First-principles data

compound & space group & case & theory & average volume per atom [Å^3/atom] & measured \\
\hline
anti-Ruddlesden–Popper Ca$_{4}$Bi$_{2}$O & - & - & PET-OMat-S (machine-learned potential) & 27.0 & - \\
URuB4 & Cmmm & +1% uniaxial strain along [001] & DFT-r2SCAN & 10.1 & - \\
LuAlB$_{2}$O$_{6}$ & No. 148 & biaxial ε$_{∥}$ = +0.8%, (0001) plane & MACE-MPA-0 (machine-learned potential) & 9.6 & - \\
LaOs$_{2}$Zn$_{2}$C & No. 123 & - & optB88-vdW & 16.2 & - \\
ZrCoSi & Pnma & -1.5% biaxial strain in the (100) plane & DFT-PBEsol & 14.1 & - \\
Pt$_{3}$Ni$_{3}$GeSi$_{2}$ & No. 119 & under an applied pressure of 8 GPa & DFT-PBEsol & 13.7 & - \\
Ruddlesden–Popper Sr$_{3}$Ti$_{2}$O$_{7}$ & No. 139 & biaxial ε$_{∥}$ = -0.75%, (100) plane & rigid-ion Morse (force field) & 13.0 & unstrained Sr3Ti2O7 (I4/mmm): volume = 12.92 Å³/atom (diffraction) \\
CaZn2O3 & Immm & - & DFT-r2SCAN & 11.5 & - \\
CsKGe$_{2}$H$_{6}$ & No. 6 & - & DFT-r2SCAN & 19.6 & - \\
Ta6WPd & I4/mmm & - & mBEEF & 16.7 & - \\
Hf2Se5S & Pm & - & r2SCAN+D3(BJ) & 22.9 & - \\
Mg$_{3}$Hg$_{4}$Se$_{7}$ & No. 160 & - & DFT-HSE06 & 28.2 & - \\